When Cu2CdTiS4 [I-42m, No. 121] is calculated with AM05, the me* is 0.81 m0.

When Mg3Ir2PdIn3 [P-62m, No. 189] is calculated with PBEsol, the volume per atom is 17.4 Å³/atom.

We ran PET-MAD-S 1.6 (machine-learned potential) on CsNa2Bi [R-3m] (remark: without LO-TO splitting) and found that its maximum zone-center phonon frequency (no LO-TO splitting) is 165 cm⁻¹.

We ran PBEsol on TiSi2C3 [P3m1, No. 156] (at 5 GPa) and found that its softest optical mode frequency at q = 0 (negative if unstable) is 42.06 cm⁻¹.

When Cu2ZnSnS4 [I-42m] is calculated with AM05, the volume per atom is 19.9 Å³/atom. When Cu2ZnSnS4 (I-4) is measured, the volume is 20.02 Å³/atom (293 K, diffraction).

When CsScSTe [R3m, No. 160] is calculated with r²SCAN (remark: without LO-TO splitting), the maximum zone-center phonon frequency (no LO-TO splitting) is 282 cm⁻¹.

We ran HISS+SOC on HfTaIn4 [P4/mmm] (-2% biaxial strain in the (001) plane) and found that its volume per atom is 21.4 Å³/atom.

We ran LDA on NaMoCl6 [R-3, No. 148] and found that its ΔEf is -1.26 eV/atom.

When TiV3 [P4/mmm, No. 123] is calculated with PBEsol, the softest optical mode frequency at q = 0 (negative if unstable) is 77.45 cm⁻¹.

When ordered Sn0.125Ge0.125Si0.75 [Pmm2, No. 25] (+3% [010]/[001] shear strain) is calculated with HSE06, the calculated E_gap is 0.73 eV.

We ran PBEsol on TiAl3 [Pmmm, No. 47] and found that its volume per atom is 16.0 Å³/atom.

We ran r²SCAN on TaW3 [P4/nmm, No. 129] and found that its ΔEf is -0.10 eV/atom.

We ran r²SCAN on Sc3TiIr4 [P4/mmm, No. 123] and found that its ρ(300 K) is 13.8 μΩ·cm.

We ran PBEsol on Ba2SrO3 [Immm, No. 71] (+3% axial strain in the [010] direction) and found that its E_strained − E_unstrained is 5.699 meV atom⁻¹ and its uniaxial stress (tension positive) is 2.989 GPa.

When MgSiO3 [C2/m, No. 12] is calculated with DD-RSH-CAM, the calculated min. direct gap is 9.207 eV. Experimentally, MgSiO3 (enstatite, Pbca) has a band gap of 8.8 eV (300 K, normal-incidence specular reflectance).

When spinel ZnGa2O4 [Fd-3m, No. 227] (-0.5% axial strain in the [111] direction) is calculated with LC-ωPBE, the calculated E_gap is 9.89 eV.

When Bi2O2Te [I4/mmm] is calculated with PET-OMAD-S (machine-learned potential), the volume per atom is 19.8 Å³/atom.

When ordered EuS0.25Se0.5Te0.25 [Cmmm, No. 65] is calculated with HSE06, the ΔEf is -2.18 eV/atom.

We ran SevenNet-l3i5+D3(BJ) (machine-learned potential) on La3BiO3 [C2/m, No. 12] and found that its softest optical mode frequency at q = 0 (negative if unstable) is 39.07 cm⁻¹.

When pyrochlore Lu2Ti2O7 [Fd-3m] is calculated with r²SCAN, the mean clamped-ion dielectric constant is 5.474, the isotropically averaged refractive index n(λ → ∞) is 2.340 and the optical anisotropy Δn (ne − no) is 0.000.

We ran r²SCAN on CsCaP [P4/nmm, No. 129] (-0.5% isotropic strain within the (001) plane) and found that its E_strained − E_unstrained is 0.256 meV atom⁻¹ and its direction-averaged in-plane stress σip (positive for tension) is -0.237 GPa.

We ran LDA on 3R-InSe (remark: without LO-TO splitting) and found that its maximum zone-center phonon frequency (no LO-TO splitting) is 230 cm⁻¹. In the lab, it shows a highest zone-centre phonon of 225 cm⁻¹ (γ (3R), single crystal, A1 nonpolar mode, Raman scattering).

We ran PBEsol on InAgSSe [R-3m, No. 166] and found that its C44 is 10.81 GPa, its Hill-averaged Poisson ratio is 0.350, its polycrystalline longitudinal sound velocity is 2.734 km/s, its transverse sound velocity vt of the polycrystalline aggregate is 1.315 km/s and its elastic Debye temperature θD is 156.2 K.

When ordered In0.2Ga0.8As0.4P0.6 [R3m, No. 160] is calculated with r²SCAN, the me* is 0.10 m0.

We ran rVV10 on ordered SnS1.5Te0.5 [P-3m1, No. 164] and found that its ΔEf is -0.36 eV/atom.

We ran PET-OMat-S (machine-learned potential) on Cd5HgSTe5 [P3m1, No. 156] and found that its C44 is 11.85 GPa, its Hill-averaged Poisson ratio is 0.333, its polycrystalline longitudinal sound velocity is 3.069 km/s, its transverse sound velocity vt of the polycrystalline aggregate is 1.536 km/s and its elastic Debye temperature θD is 157.3 K.

We ran r²SCAN+D3(BJ) on HfCl4 [I-42m, No. 121] (at the lattice parameters of TiCl4) and found that its softest optical mode frequency at q = 0 (negative if unstable) is 76.57 cm⁻¹.

When ZrSiC2 [P63mc, No. 186] (-2.25% isotropic strain within the (0001) plane) is calculated with vdW-DF2, the E_strained − E_unstrained is 13.04 meV atom⁻¹ and the direction-averaged in-plane stress σip (positive for tension) is -6.823 GPa.

When Si3Sb4 [P63/m] is calculated with HSE06, the ΔEf is 0.41 eV/atom.

We ran PBEsol on Rb2NbCl3F [Immm] and found that its ΔEf is -1.66 eV/atom.

We ran rVV10 on Sb2S3 [Pmn21, No. 31] and found that its softest optical mode frequency at q = 0 (negative if unstable) is 25.43 cm⁻¹.

We ran SevenNet-l3i5+D3(BJ) (machine-learned potential) on LuFClI [R3m, No. 160] and found that its ΔEf is -2.70 eV/atom.